LaFeSi [P4/nmm]; DFT (PBEsol); cell length a: 4.046 Å; unit-cell edge length c: 7.033 Å; vs measured: a = 4.11, c = 7.16 Å (tetragonal layered 111-type, powder X-ray diffraction)
Ga4CO4 [Cmc21]; MACE-MPA-0 (machine-learned potential); V/N: 14 Å3/atom
CaH2O2 [P-3m1], sheet, 1 layer; PBEsol+D3(BJ); EA: 1.1 eV
ZnCdMg2O4 [P3m1, No. 156], (11-20) surface plane, 8.2 Å slab; DFT (LDA); valence band maximum below the vacuum level: 5.9 eV
HgSbSe2S, sheet; DFT (PBE); directionally averaged hole effective mass (harmonic mean): 0.270 m_e
AlYO3 [R-3c, No. 167], (11-20) surface plane, 5.3 Å slab; WC; valence band maximum below the vacuum level: 6.2 eV
rock-salt PbSe [Fm-3m, No. 225], neutral Pb on the Se site (Pb_Se), Pb-rich limit, 32-atom supercell; DFT (LDA); ΔEf: 1.4 eV
BN [P-6m2, No. 187], 2D slab, 4L; HSE06@PBE; computed minimum direct band gap: 5.839 eV; vs measured: BN (hexagonal (layered), P63/mmc): smallest direct gap = 6.42 eV (film, 300 K, photocurrent excitation spectroscopy)